| Compound | Symmetry | System | measured | Functional | Result |
|---|---|---|---|---|---|
| Ca-Zn compound Ca3Zn | P4/mmm, no. 123 | - | - | SevenNet-l3i5 (machine-learned potential) | second-order elastic constant C44 11.86 GPa; maximum phonon frequency at Γ (simulation cell) 153.8 cm⁻¹; Poisson's ratio (Hill) 0.267; longitudinal sound velocity vl (polycrystalline) 3.964 km s⁻¹; shear sound speed (polycrystalline) 2.235 km s⁻¹; ΘD (elastic) 230.1 K |
| CuNi3Ca2SiGe | P3m1, no. 156 | (1,1) superlattice | - | SevenNet-0 (machine-learned potential) | second-order elastic constant C44 15.55 GPa; maximum phonon frequency at Γ (simulation cell) 347.1 cm⁻¹; Poisson's ratio (Hill) 0.296; longitudinal sound velocity vl (polycrystalline) 4.628 km s⁻¹; shear sound speed (polycrystalline) 2.492 km s⁻¹; ΘD (elastic) 317.7 K |
| wurtzite cadmium selenide | - | - | C44 13.17 GPa (single crystal, 298 K), Poisson's ratio 0.37, longitudinal speed of sound 3.68 km/s (polycrystal, 295 K, ultrasonic pulse-echo), transverse speed of sound 1.622 km/s (polycrystal, 295 K, ultrasonic pulse-echo), Debye temperature 181 K | HSE06 | second-order elastic constant C44 13.99 GPa; Poisson's ratio (Hill) 0.356; longitudinal sound velocity vl (polycrystalline) 3.633 km s⁻¹; shear sound speed (polycrystalline) 1.715 km s⁻¹; ΘD (elastic) 187.0 K |
| MoCo3Pt4 | I4/mmm | - | - | EAM (force field) | second-order elastic constant C44 99.65 GPa; maximum phonon frequency at Γ (simulation cell) 232.4 cm⁻¹; Poisson's ratio (Hill) 0.373; longitudinal sound velocity vl (polycrystalline) 4.459 km s⁻¹; shear sound speed (polycrystalline) 2.004 km s⁻¹; ΘD (elastic) 282.4 K |
| La2VWN4 | P4/mmm | 1 + 1 superlattice | - | PET-OMat-S (machine-learned potential) | second-order elastic constant C44 102.0 GPa; Poisson's ratio (Hill) 0.214; longitudinal sound velocity vl (polycrystalline) 6.275 km s⁻¹; shear sound speed (polycrystalline) 3.787 km s⁻¹; ΘD (elastic) 515.8 K |
| Sr-Pb compound SrPb2 | P-3m1, no. 164 | - | - | vdW-DF2 | second-order elastic constant C44 15.44 GPa; Poisson's ratio (Hill) 0.304; longitudinal sound velocity vl (polycrystalline) 2.401 km s⁻¹; shear sound speed (polycrystalline) 1.273 km s⁻¹; ΘD (elastic) 124.8 K |
| CaRu2SiGe | I4mm | - | - | SevenNet-l3i5 (machine-learned potential) | second-order elastic constant C44 34.20 GPa; maximum phonon frequency at Γ (simulation cell) 373.1 cm⁻¹; Poisson's ratio (Hill) 0.329; longitudinal sound velocity vl (polycrystalline) 5.262 km s⁻¹; shear sound speed (polycrystalline) 2.659 km s⁻¹; ΘD (elastic) 339.5 K |
| Y2Ir3Ga | R-3m | - | - | MACE-MPA-0 (machine-learned potential) | second-order elastic constant C44 36.02 GPa; Poisson's ratio (Hill) 0.355; longitudinal sound velocity vl (polycrystalline) 4.171 km s⁻¹; shear sound speed (polycrystalline) 1.980 km s⁻¹; ΘD (elastic) 252.0 K |
| Hg4SeTe3 | P3m1 | - | - | Stillinger-Weber (force field) | second-order elastic constant C44 13.72 GPa; maximum phonon frequency at Γ (simulation cell) 202.3 cm⁻¹; Poisson's ratio (Hill) 0.346; longitudinal sound velocity vl (polycrystalline) 2.820 km s⁻¹; shear sound speed (polycrystalline) 1.369 km s⁻¹; ΘD (elastic) 143.8 K |
| wurtzite GaN | P63mc | - | C44 100.1 GPa (wurtzite, 0 K, through-thickness acoustic resonance), Poisson's ratio 0.18 (single crystal, 298 K), Vickers hardness 12 GPa, longitudinal speed of sound 7.799 km/s (single crystal, average of measured single-crystal elastic constants), transverse speed of sound 4.44 km/s (from the single-crystal elastic constants), Debye temperature 600 K (wurtzite) | r2SCAN | second-order elastic constant C44 97.09 GPa; Poisson's ratio (Hill) 0.257; calculated Vickers hardness (empirical relation) 16.96 GPa; longitudinal sound velocity vl (polycrystalline) 7.519 km s⁻¹; shear sound speed (polycrystalline) 4.298 km s⁻¹; ΘD (elastic) 631.1 K |
| AlB2-type TaB2 | P6/mmm | - | Debye temperature 545 K | PET-OMAD-S (machine-learned potential) | second-order elastic constant C44 222.2 GPa; Poisson's ratio (Hill) 0.223; longitudinal sound velocity vl (polycrystalline) 6.414 km s⁻¹; shear sound speed (polycrystalline) 3.829 km s⁻¹; ΘD (elastic) 605.8 K |
| Ga4PN2Sb | I-4, no. 82 | - | - | MACE-MPA-0 (machine-learned potential) | second-order elastic constant C44 41.50 GPa; maximum phonon frequency at Γ (simulation cell) 364.9 cm⁻¹; Poisson's ratio (Hill) 0.295; calculated Vickers hardness (empirical relation) 4.685 GPa; longitudinal sound velocity vl (polycrystalline) 4.430 km s⁻¹; shear sound speed (polycrystalline) 2.390 km s⁻¹ |